First-principles data

PBEsol run on AgCuIn₂ (P3m1, No. 156) finished: density of states within about 0.2 eV of the Fermi energy = 0.353 states/eV per atom, mean carrier speed at the Fermi energy = 9.145 10⁵ m/s, intraband plasma frequency ωp (isotropic average) = 8.051 eV, Drude ħω_p (ab-plane component) = 8.243 eV, orientation-averaged ρλ product = 9.215 10⁻¹⁶ Ω m², in-plane ρλ product = 8.735 10⁻¹⁶ Ω m²
LDA run on MnPS₃ (C2/m, No. 12), under uniaxial strain of +0.75% in the [010] direction finished: largest local spin magnetic moment μ_spin = 4.525 Bohr magnetons [lab value: unstrained MnPS3 (C2/m): ordered moment 4.43 μB (for Mn, by neutron diffraction)]
PET-OMAD-S (machine-learned potential) run on Pb2MgBr6 (P-3m1) finished: second-order elastic constant C11 = 38.52 GPa, second-order elastic constant C12 = 31.96 GPa, second-order elastic constant C13 = 30.17 GPa, second-order elastic constant C33 = 44.22 GPa, second-order elastic constant C44 = 16.55 GPa
PET-OMAD-S (machine-learned potential) run on Cu (Fm3̄m, No. 225) finished: volume = 11 A^3/atom [lab value: volume 11.81 Å³/atom (diffraction)]
LDA run on WMoTe4 (P-6m2) finished: me* = 0.46 m0
LDA run on TaMoC2 (R-3m) finished: N(EF) = 0.435 states/eV per atom, mean carrier speed at the Fermi energy = 6.163 10⁵ m/s
PET-OMat-S+D3(BJ) (machine-learned potential) run on ordered Al₀.₂₅In₀.₇₅As₀.₂₅Sb₀.₇₅ (R3m, No. 160) finished: second-order elastic constant C44 = 18.23 GPa, Poisson's ratio νH in the Hill approximation = 0.301, Vickers hardness HV from an empirical formula = 3.292 GPa, longitudinal sound speed in the polycrystalline material = 3.801 km/s, polycrystalline shear wave velocity = 2.027 km/s, Debye temperature (elastic) = 212.9 K
HSE06 run on ZrVN2 (P-3m1) finished: largest local spin magnetic moment μ_spin = 1.199 Bohr magnetons
PBE run on Sc₂GaN₃ (Immm, No. 71) finished: unit-cell parameter a = 3.143 Å, b-axis lattice constant = 4.515 Å, lattice parameter c = 9.324 Å, theoretical density = 5.061 g/cm3, mean distance to the closest neighbouring atom = 2.193 Å, min. Ga–1NN distance = 2.182 Å
PBE run on Sr2MgIrO6 (Fm-3m) finished: formation enthalpy = -2.1 eV per atom
PBEsol run on ordered MgSn₀.₅Ge₀.₅O₃ (R3, No. 146), under uniaxial strain of +1.6% in the [11̄00] direction finished: mean lateral strain ε_lat = -0.449 %
r2SCAN run on cubic PbTiO3 (Pm-3m), started as Pmmm finished: relative total energy (Pm3̄m phase taken as zero) = 0.00 meV atom⁻¹
MACE-MPA-0 (machine-learned potential) run on SrMgTi₂O₆ (I4̄2m, No. 121) finished: volume = 11 A^3/atom
PBE run on NaLi₆BiO₆ (R3̄m, No. 166) finished: Debye temperature (elastic) = 386.0 K
PBE run on ordered Hg₀.₅Zn₀.₅S₀.₅Te₀.₅ (Pmm2, No. 25), (001)-plane biaxial strain: +0.8% (remark: doubtful: the gap is so narrow that the bands may be crossed or inverted) finished: calculated minimum direct band gap = 0.058 eV
HSE06@PBE run on TlAg₃Se₂ (C2/m, No. 12), -2.4% (001) biaxial strain, out-of-plane dimension fixed finished: calculated minimum direct band gap = 1.162 eV
PBE run on YCr9Si2 (I41/amd) finished: largest local spin magnetic moment μ_spin = 0.000 Bohr magnetons
HSE06@PBE run on In₅AlP₆ (Cm, No. 8), -3% axial strain along [001] at fixed cross-section finished: calculated minimum direct band gap = 1.754 eV
MACE-MPA-0 (machine-learned potential) run on Ba₂FeNbO₆ (Fm3̄m, No. 225) finished: Voigt–Reuss–Hill shear modulus = 68.00 GPa, E_VRH = 176.4 GPa, relative total energy (P4/mmm phase taken as zero) = -45.19 meV atom⁻¹, Poisson's ratio νH in the Hill approximation = 0.297, longitudinal sound speed in the polycrystalline material = 6.161 km/s, polycrystalline shear wave velocity = 3.310 km/s
MACE-MPA-0 (machine-learned potential) run on Li₂V₃NbO₈ (R3̄m, No. 166) finished: volume = 11 A^3/atom
r2SCAN run on Cd₄ZnHgTe₆ (Pm, No. 6), +2.25% axial strain along [010] at fixed cross-section finished: mean distance to the closest neighbouring atom = 2.793 Å, min. Te–1NN distance = 2.670 Å, maximum first-shell bond length around tellurium = 2.883 Å
PW91 run on K₂SbNbO₆ (P4/mmm, No. 123), (001)-plane biaxial strain: -2.4% finished: volume = 12 A^3/atom
r2SCAN run on Mn2Te3 (R-3c), +1.6% biaxial strain in the (0001) plane, other dimensions held finished: density of states within about 0.2 eV of the Fermi energy = 0.583 states/eV per atom, largest local spin magnetic moment μ_spin = 3.611 Bohr magnetons
PET-OMat-S (machine-learned potential) run on L12 PtNi3 (Pm-3m) (remark: without LO-TO splitting) finished: maximum zone-center phonon frequency (no LO-TO splitting) = 255 1/cm